First-principles data

Compound  Space group  Case  Functional  Remark  Result  experiment
ZrNiF₆  #225  -  r²SCAN  -  magnetic moment 0.25 μB/atom  -
Cu5Pb  R32  -  PBEsol  -  lowest optical phonon at the zone centre (negative if imaginary) 33.07 cm⁻¹  -
ottemannite (Sn₂S₃)  #62  uniaxial [010] strain of +1%  PBEsol  -  theoretical smallest direct gap 0.423 eV  -
ordered AuSeBr₀.₅Cl₀.₅  #1  -  PET-OMAD-S+D3(BJ) (machine-learned potential)  -  highest zone-centre vibration of the computed cell 314.9 cm⁻¹; energy of mixing from AuSeCl and AuSeBr in the P-1 structure 0.849 meV/atom  -
MgSbAs  I212121  -  optB86b-vdW  -  electron effective mass 0.16 m_e  -
HfCdAs₂  #166  lattice parameters set to MgHfAs₂ values  HSE06  -  density of states within about 0.2 eV of the Fermi level 0.146 states/eV per atom  -
In5SnBiSb2Te  P1  -  LDA  doubtful: it includes the strain energy of another functional's geometry  formation energy -0.08 eV/atom  -
Pt₅Rh  #12  uniaxial [100] strain of +2.4%  optPBE-vdW  -  density of states within about 0.2 eV of the Fermi level 2.014 states/eV per atom; energy relative to the unstrained cell 4.356 meV/atom; uniaxial stress, positive in tension 3.685 GPa  -
α-SnS  Pnma  -  HSE06  -  theoretical smallest direct gap 1.737 eV  smallest direct gap 1.28 eV (orthorhombic puckered-layer (Pmcn), 300 K, polarized reflection/transmission)
MnPdLaGe₂  #119  at a pressure of 10 GPa  HSE06  -  theoretical band gap 0.00 eV  -
Mo₂NbHf  #6  -  r²SCAN  -  theoretical band gap 0.00 eV  -
GaSc₂Y₃N₆  #12  -  DD-PBE0  -  theoretical band gap 1.20 eV  -
ZnCd₂BeS₄  #160  uniaxial strain ∥ [112̄0]: +2.4%, transverse dimensions constant  PBEsol  -  static dielectric constant 10.1  -
In4GaBAs6  C222  -  r²SCAN  -  lowest optical phonon at the zone centre (negative if imaginary) 51.11 cm⁻¹; mean lattice thermal conductivity at 300 K 10.09 W/(m K); mean lattice thermal conductivity at 300 K with a single isotope of each element 10.14 W/(m K)  -
Al₂AgRu₂Ti  #65  lattice parameters set to TiRu₂RhAl₂ values  HSE06  -  theoretical band gap 0.00 eV  -
Al₃InSc₂N₆  #164  (0001)-plane biaxial strain: +1.6%, cell clamped out of plane  SCAN0  -  theoretical band gap 3.42 eV  -
Nb2Pd  Fmmm  +0.5% biaxial strain in the (100) plane  LDA  -  theoretical band gap 0.00 eV  -
CrMo2Pt6Zn3  Cmmm  -  SevenNet-l3i5 (machine-learned potential)  not the ground state; without LO-TO splitting  highest zone-center phonon 238 cm-1  -
AgPt₂Zr  #139  -  LAK  -  density of states within about 0.2 eV of the Fermi level 0.389 states/eV per atom; mean Fermi velocity 5.545 10⁵ m/s  -
SrLi₂Br₄  #12  -  PBEsol  -  hole mass (harmonic mean over directions) 1.205 m_e; shear modulus (Hill average) 4.97 GPa; Young's modulus (Hill average) 12.95 GPa; Poisson's ratio (Hill average) 0.302; longitudinal speed of sound in a polycrystal 2.294 km/s; transverse speed of sound in a polycrystal 1.222 km/s  -
MoCoRh5Ga  Pmmm  -  PET-OMat-S (machine-learned potential)  -  lowest optical phonon at the zone centre (negative if imaginary) 117.2 cm⁻¹  -
MgNa₂GeTe₄  #82  -  PBEsol  without LO-TO splitting  highest zone-center phonon 279 cm-1  -
SiSSe  #46  at a pressure of 2 GPa  rVV10  -  volume 24.0 Å³/atom  -
Al₂Ni  #63  -  LDA (VWN)  -  density of states within about 0.2 eV of the Fermi level 0.429 states/eV per atom  -
MnTe  Cmc21  +2.4% uniaxial strain along [100]  PBE0-1/3  -  volume 32.9 Å³/atom  unstrained MnTe (P63/mmc): volume 25.20 Å³/atom (diffraction)
Al₃Pd₂La  #191  -  r²SCAN  -  elastic constant C33 211.7 GPa; elastic constant C44 59.35 GPa; Poisson's ratio (Hill average) 0.281; longitudinal speed of sound in a polycrystal 5.441 km/s; transverse speed of sound in a polycrystal 3.002 km/s; elastic Debye temperature 376.2 K  -
PdCo₄Mn  #10  -  PET-OMat-S (machine-learned potential)  -  formation energy 0.06 eV/atom  -
PbSrSO₆  #149  lattice parameters set to CaPbSO₆ values  vdW-DF2  -  theoretical band gap 1.09 eV  -
AgLaCdCa  #99  -  HSE06  -  volume 28.6 Å³/atom  -
ordered Hf₀.₂₅Zr₀.₇₅O₂  #10  -  r2SCAN+D3(BJ)  doubtful  electron effective mass 0.86 m_e  -
NiAs-type MgTe  -  (112̄0)-plane biaxial strain: +3%, cell clamped out of plane  r²SCAN  -  mean distance to the nearest neighbour 3.017 Å; shortest distance from Te to its first shell of neighbours 3.017 Å; longest distance from Te to its first shell of neighbours 3.068 Å  -
pyrite-type ZnO₂  -  -4.5% equibiaxial strain in (001)  HSE06  -  theoretical band gap 4.32 eV  ZnO2 (Pa-3): band gap 4.6 eV (nanostructure, optical absorption)